cubic boron arsenide by DFT-PBEsol -> mean lattice thermal conductivity at 300 K 1172 W/(m K), mean lattice thermal conductivity at 300 K with a single isotope of each element 1338 W/(m K); vs experiment: thermal conductivity = 1180 W/(m K) (zincblende, single crystal, 298 K, isotopically pure 11B, highest of many spots, time-domain thermoreflectance)
Sc<sub>2</sub>InN<sub>3</sub> [I4/mmm], -0.75% biaxial strain in the (001) plane by PET-OMat-S (machine-learned potential) -> mean lattice thermal conductivity at 300 K 14.35 W/(m K), lattice thermal conductivity across the c axis at 300 K 16.76 W/(m K), mean lattice thermal conductivity at 300 K with a single isotope of each element 14.36 W/(m K)
CaF2 [Fm-3m], -1% biaxial strain in the (111) plane by PET-OMat-S (machine-learned potential) -> mean lattice thermal conductivity at 300 K 7.369 W/(m K), lattice thermal conductivity across the c axis at 300 K 7.528 W/(m K), lattice thermal conductivity along the c axis at 300 K 7.051 W/(m K), mean lattice thermal conductivity at 300 K with a single isotope of each element 7.397 W/(m K); vs experiment: unstrained CaF2 (Fm-3m): thermal conductivity = 10 W/(m K) (300 K); unstrained CaF2 (fluorite, Fm-3m): thermal conductivity = 9.71 W/(m K), thermal conductivity = 9.7 W/(m K) (300 K)
Nowotny–Juza LiMgAs, at 5 GPa by PET-OMat-S (machine-learned potential) -> mean lattice thermal conductivity at 300 K 13.21 W/(m K), mean lattice thermal conductivity at 300 K with a single isotope of each element 13.43 W/(m K)
rock-salt calcium sulfide [Fm-3m], -0.8% biaxial strain in the (111) plane by PET-OMat-S (machine-learned potential) -> mean lattice thermal conductivity at 300 K 24.58 W/(m K), lattice thermal conductivity across the c axis at 300 K 24.62 W/(m K), lattice thermal conductivity along the c axis at 300 K 24.49 W/(m K), mean lattice thermal conductivity at 300 K with a single isotope of each element 26.42 W/(m K)
zinc-blende ZnO, -0.75% biaxial strain in the (001) plane by PET-OMat-S (machine-learned potential) -> mean lattice thermal conductivity at 300 K 54.40 W/(m K), lattice thermal conductivity across the c axis at 300 K 52.53 W/(m K), lattice thermal conductivity along the c axis at 300 K 58.13 W/(m K), mean lattice thermal conductivity at 300 K with a single isotope of each element 60.03 W/(m K); vs experiment: unstrained ZnO (P63mc): thermal conductivity = 54 W/(m K) (single crystal, along c, 300 K); unstrained ZnO (wurtzite, P63mc): thermal conductivity = 60 W/(m K) (300 K), thermal conductivity = 60 W/(m K) (in the basal plane)
cubic indium phosphide [F-43m] by DFT-PBEsol -> mean lattice thermal conductivity at 300 K 66.50 W/(m K), mean lattice thermal conductivity at 300 K with a single isotope of each element 67.25 W/(m K); vs experiment: thermal conductivity = 68 W/(m K) (300 K, handbook value)
Ga<sub>2</sub>AlN<sub>3</sub> [I-4m2] by PET-OMAD-S (machine-learned potential) -> mean lattice thermal conductivity at 300 K 103.6 W/(m K), lattice thermal conductivity across the c axis at 300 K 115.0 W/(m K), mean lattice thermal conductivity at 300 K with a single isotope of each element 112.5 W/(m K)